Simulation summary

crystal & space group & case & theory & remark & result & measured \\
\hline
SiC: 4H-SiC with 2 C added, structure a41706 & - & - & our DFT code (PBEsol) & - & E_rel (start = 0) 0.23 eV & - \\
3C-SiC:NV⁻ (1% C-13, 3.5% Si-29) at an applied strain of (+1, +1, 0)% & - & - & r2SCAN with broken-symmetry determinants & - & triplet-to-singlet excitation energy 0.19 eV & - \\
niobium-doped WSe2 with a dopant concentration of 10^20.65 cm⁻³, annealed at 600 °C after growth at 600 °C, an anion share of 0.6 and a hydrogen partial pressure of 10^−3.5 bar & - & - & our DFT code (r2SCAN) & an upper limit & log10 of the compensating charge density in e/cm³ 12 & - \\
Be5Hf2LaY & P-3m1, #164 & - & r2SCAN & - & volume 17.8 Å³/atom & - \\
AsCuZn & F-43m, #216 & (331)-oriented surface & PBE & perhaps lowered by a distortion & surface energy per unit area 0.31 J m⁻² & - \\
Rh7Si6Te8 & P2_1/c, #14 & - & r2SCAN+rVV10 & - & volumetric mass density 7.80 g cm⁻³; decomposition energy (negative if stable) 67 meV/atom; cohesive energy of the solid 4.77 eV per atom; total DOS at the Fermi energy 0.37 per eV per atom & - \\
lanthanum fluoride & P6_3/mmc, #194 & (0001)-oriented surface & r2SCAN & - & ionization potential (IP) 8.84 eV & LaF3 (P-3c1): ionisation energy 11.7 eV (film, ultraviolet photoemission threshold) \\
Al2O3: α-Al2O3 with 1 Cl and 1 N added, and 3 O removed, structure 1a2d5a & - & - & our DFT code (PBEsol) & - & E_rel (start = 0) -0.17 eV & - \\
PdSeO4 & C2/c & - & HSE06 & - & calculated energy band gap 3.31 eV & - \\
AsF9Pb & C2/c, #15 & (010)-oriented surface & band alignment in G0W0 (on r2SCAN's bands) & - & G0W0 ionization potential 13.22 eV; electron affinity χ of the lowest-energy surface from G_0W_0 9.21 eV & - \\
WSe2, doped with 10^17.1 cm⁻³ As, grown at 1100 °C with anion share 0.15 and 10^−3.5 bar of hydrogen, annealed at 425 °C & - & - & VASP (PBEsol with hybrid band edges) & an upper limit & log10 of the compensating charge density in e/cm³ 12 & - \\
Gd5Ni3 & P-1, #2 & - & r2SCAN & - & volumetric mass density 8.51 g cm⁻³; decomposition energy (negative if stable) 36 meV/atom; cohesive energy of the solid 4.46 eV per atom; total DOS at the Fermi energy 0.70 per eV per atom & - \\